* SnF4 (I4/mmm): the RPA on formation and cohesion (on r2SCAN's orbitals) (remark: from white Sn) RPA formation energy -2.54 eV per atom [lab value: formation enthalpy -1171 kJ/mol]